| Crystal | Space group | Theory | V/N [Å³ per atom] | observed |
|---|---|---|---|---|
| orthorhombic Cd(NO$_{3}$)Cl | Pnma | r2SCAN+rVV10 | 16 | - |
| γ-ammonium bromide | - | r2SCAN+D4 | 11 | volume 11.70 Å³/atom (diffraction) |
| monoclinic Ca$_{2}$P$_{2}$Se$_{6}$ | P2$_{1}$/c | DFT (r2SCAN) | 25 | volume 24.90 Å³/atom (diffraction) |
| thallium monofluoride-I | P4/nmm | optB86b-vdW | 21 | volume 21.91 Å³/atom (diffraction) |
| triclinic Cs$_{2}$Ni(NO$_{3}$)$_{4}$ | P$\bar{1}$ | r2SCAN+U | 16 | - |
| trigonal CsCo$_{2}$TaS$_{6}$ | P$\bar{3}$1m | DFT (r2SCAN) | 24 | - |
| orthorhombic RbCuH$_{2}$ | Immm | DFT (r2SCAN) | 17 | - |
| monoclinic BiAuO$_{2}$ | P2$_{1}$/m | DFT (r2SCAN) | 18 | - |
| cubic Y$_{3}$Te$_{4}$ | Pm$\bar{3}$m | r2SCAN+rVV10 | 32 | - |
| rhombohedral Mg$_{2}$PI | R$\bar{3}$m | r2SCAN+rVV10 | 25 | - |
| CaPd2Zn3 | P6/mmm | DFT (r2SCAN) | 17 | - |
| hexagonal ScNbAs$_{2}$ | P6$_{3}$/mmc | DFT (r2SCAN) | 19 | - |
| tetragonal Cs$_{2}$PdAt$_{6}$ | I4/mmm | r2SCAN+rVV10 | 43 | - |
| K2Be3SiAs4 | C222 | DFT (r2SCAN) | 20 | - |
| Zr4GaC3 | R-3m | DFT (r2SCAN) | 15 | - |
| orthorhombic LiAgTe | Pnma | r2SCAN+rVV10 | 22 | - |